First-principles data

DFT (PBEsol) gives CuTa2Sb3 (P-4m2) a cell volume per atom of 19.3 Å³/atom.

MS1 gives PVO4 (Cmcm) a magnetization M of 0.33 μB per atom.

When unstrained Ag2GeS3 (Cmc21) is measured, the volume is 22.06 Å³/atom (diffraction). DFT (PBEsol) gives Ag$_{2}$GeS$_{3}$ (No. 9) (-1.5% biaxial strain in the (001) plane) a cell volume per atom of 21.2 Å³/atom.

DFT (PBEsol) gives Pd$_{2}$Bi (No. 36) an elastic-constant Debye temperature T$_{D}$ of 196.9 K.

rev-vdW-DF2 gives ZrMnTe4 (P-3m1) (on the lattice of TiMnTe4) a magnetization M of 0.43 μB per atom.

DFT (PBEsol) predicts that Eu3SnZnTe5 (R3m) (at 2 GPa) has a volume change of -4.186 %.

hybrid DFT (HSE06) gives SrPbTeO$_{6}$ (No. 149) a calculated min. direct gap of 3.548 eV.

hybrid DFT (HSE06) gives LiICl$_{2}$ (No. 194) (at 2 GPa) a calculated min. direct gap of 1.774 eV, a hole conductivity effective mass (directional harmonic mean) of 0.795 m₀ and a 50th-percentile optical transition energy of 9.107 eV.

rVV10 gives HfTaMoS$_{6}$ (No. 146) a magnetization M of 0.24 μB per atom.

PBEsol+SOC gives ordered Be$_{2}$Hf$_{0.25}$Zr$_{0.75}$ (No. 69) a formation energy per atom of -0.16 eV atom⁻¹.

vdW-DF3-opt1 predicts that TaPd (No. 129) has a formation energy per atom of -0.36 eV atom⁻¹.

PET-OMat-S (machine-learned potential) predicts that ScRhSnAl$_{4}$ (No. 123) has a formation energy per atom of -0.56 eV atom⁻¹.